compound	space group	case	theory	remark	result	experiment
KAuS2	Cmcm, No. 63	same cell size and shape as RbAuS2	PBEsol	-	hole effective mass mh* harmonically averaged over directions 1.178 m_0	-
ilmenite-type ZnSiO3	-	+3.6% strain applied along the [0001] axis	rigid-ion Morse (force field)	-	strain energy 12.29 meV per atom; uniaxial stress (+ tensile, − compressive) 11.86 GPa	-
Rb3TlNa2Li2Te4	Fmm2, No. 42	-	r2SCAN	-	heat of formation -1.1 eV per atom	-
Na2CO3	P6_3/mmc, No. 194	ε_biax = -0.5% in the (0001) plane	LDA	-	cell volume per atom 11 Å³/atom	unstrained Na2CO3 (C2/m): volume 11.39 Å³/atom (110 K, diffraction)
Pb3Fe2O4Cl2	I4/mmm	-	PET-OMat-S (machine-learned potential)	-	min. optical phonon freq. at Γ (imag. as negative) 27.93 1/cm	-
Mo4Cr3WMn4Si4	P-43m, No. 215	-	PBEsol	-	heat of formation -0.2 eV per atom	-
BaCrPO6	P312, No. 149	-	MACE-MPA-0 (machine-learned potential)	-	polycrystalline shear modulus in the Voigt-Reuss-Hill approximation 37.78 GPa; isotropic Young's modulus in the Voigt–Reuss–Hill (VRH) scheme 101.2 GPa; elastic stiffness coefficient c11 206.0 GPa; elastic stiffness coefficient c12 109.2 GPa; elastic stiffness coefficient c13 56.57 GPa; elastic stiffness coefficient c33 131.8 GPa	-
CuAg3Hg2Si2S8	P1, No. 1	under 0.5 GPa	evGW0@r2SCAN	-	calculated min. direct gap 1.366 eV	-
TiWCoCu	Pm, No. 6	-	PBEsol	-	net spin moment 0.0 μB/atom	-
Hf2TaS2Se4	P3m1	-0.8% uniaxial strain along [0001]	rev-vdW-DF2	-	calculated band-gap energy 0.0 eV	-
Sr2LiAuO4	P4/mmm	-	LDA	-	calculated min. direct gap 1.169 eV	-
VW	Cmmm	-	MACE-MPA-0 (machine-learned potential)	-	polycrystalline shear modulus in the Voigt-Reuss-Hill approximation 97.66 GPa; isotropic Young's modulus in the Voigt–Reuss–Hill (VRH) scheme 262.8 GPa; Poisson's ratio νH in the Hill approximation 0.345; aggregate compressional wave velocity VP 5.625 km s⁻¹; shear sound speed (polycrystalline) 2.735 km s⁻¹; Debye characteristic temperature from elastic data 371.5 K	-
K3RbCdP2	R3m, No. 160	-	WC	-	calculated band-gap energy 0.8 eV	-
2H-SrNiO3	-	ε_biax = +0.8% in the (11-20) plane	r2SCAN+SOC	-	cell volume per atom 12 Å³/atom	-
C22H24Se4	P-1, No. 2	same cell size and shape as C22H24S4	DD-r2SCANH	-	calculated band-gap energy 3.1 eV	-
Zr4SiN5	R-3m, No. 166	-	PET-OMAD-S (machine-learned potential)	-	polycrystalline shear modulus in the Voigt-Reuss-Hill approximation 133.1 GPa; isotropic Young's modulus in the Voigt–Reuss–Hill (VRH) scheme 338.0 GPa; elastic stiffness coefficient c11 385.9 GPa; elastic stiffness coefficient c12 174.5 GPa; elastic stiffness coefficient c13 163.2 GPa; elastic stiffness coefficient c33 433.1 GPa	-
BeSrCaFeO6	F-43m, No. 216	-	PBEsol	-	heat of formation -1.4 eV per atom	-
Ge2BiNbO6	R3, No. 146	same cell size and shape as Sn2BiNbO6	rev-vdW-DF2	-	hole effective mass mh* harmonically averaged over directions 0.843 m_0	-
TiOCl	Pmmn, No. 59	-	r2SCAN+D3(BJ)	-	unit-cell parameter a 3.244 angstrom; cell parameter along the b axis 3.987 angstrom; unit cell dimension c 7.433 angstrom; ρ 3.431 g/cm³; mean nearest-neighbour distance 2.132 angstrom; shortest Ti–neighbor distance in the first coordination shell 1.996 angstrom	a = 3.354 Å (295 K, powder X-ray Rietveld refinement, on the paper's own axes), density 3.14 g/cm³ (298 K)
Fe5GaAl2	P4/mmm, No. 123	-	PET-OMat-S (machine-learned potential)	-	cell volume per atom 12 Å³/atom	-
Mn2CoFe3	Cmmm, No. 65	-	SevenNet-l3i5 (machine-learned potential)	-	min. optical phonon freq. at Γ (imag. as negative) 193.4 1/cm	-
ZnSnBi2	Pmmn, No. 59	-	PBEsol	-	heat of formation 0.1 eV per atom	-
Cu2Au3Sb	Cmmm, No. 65	-	r2SCAN	-	heat of formation 0.1 eV per atom	-
Ce2N2Cl5	Cmmm	at 2 GPa	optB88-vdW	doubtful: the run may have ended in a false, metastable or unconverged electronic or spin state	cell volume per atom 26 Å³/atom	-
Ca2Pd3AgIn4	P-4m2, No. 115	-	r2SCAN	-	cell volume per atom 23 Å³/atom	-
MnC18N5H16O4	P-1, No. 2	-	rVV10	-	min. optical phonon freq. at Γ (imag. as negative) 27.16 1/cm	-
Y3Zn2In3	P-62m, No. 189	-	SevenNet-l3i5 (machine-learned potential)	without LO-TO splitting	highest phonon wavenumber at q = 0 (without LO–TO splitting) 146 1/cm	-
Fe7Co	I4/mmm, No. 139	-	SevenNet-0 (machine-learned potential)	-	min. optical phonon freq. at Γ (imag. as negative) 105.4 1/cm	-
Cs2SeS2	Cmc2_1, No. 36	-1% strain applied along the [001] axis	SOGGA11	doubtful: it relaxed to a cell whose proportions differ from the given one's by over 8%	calculated min. direct gap 1.429 eV	-
Pd3Mg7	Im-3m, No. 229	-	mBEEF	-	heat of formation -0.5 eV per atom	-
UPt2In	I4/mmm, No. 139	-	OFR2	-	electronic DOS in a window of about ±0.4 eV centered on the Fermi energy 1.165 states/eV per atom; maximum local spin moment 1.832 μB	-
C2N2O6S2	C2/c	-	r2SCAN+D3(BJ)	doubtful	hole effective mass mh* harmonically averaged over directions 9.205 m_0	-